DFT results

monoclinic Ge2Hf3SiN8 [No. 6] / PBEsol / volume: 14.2 Å³ per atom
orthorhombic NiPdGe2 [No. 31] / PBEsol / volume: 14.6 Å³ per atom
marcasite-type NiSb2 / PBE / volume: 21.6 Å³ per atom [experimental value: volume = 19.00 Å³/atom (diffraction)]
TiSiO4 [Cmmm] / rigid-ion Morse (force field) / volume: 9.4 Å³ per atom
MgNi2O4 [I41/a] / PBE / volume: 10.2 Å³ per atom
rhombohedral In2GaAlO6 [No. 146] / PBEsol / volume: 10.6 Å³ per atom
MgGe2O5 [P-1] / r²SCAN / volume: 10.1 Å³ per atom
TiPtSi [F-43m] / r²SCAN / volume: 16.8 Å³ per atom
tetragonal NbSnBa2O6 [No. 123] / SevenNet-l3i5 (machine-learned potential) / volume: 14.7 Å³ per atom
cubic TiRu [No. 221] / LDA / volume: 13.8 Å³ per atom [experimental value: volume = 14.47 Å³/atom (diffraction)]
monoclinic TiZr2NbSi4 [No. 6] / PET-OMAD-S (machine-learned potential) / volume: 16.1 Å³ per atom
monoclinic InSc2N3 [No. 11] / PBEsol / volume: 11.6 Å³ per atom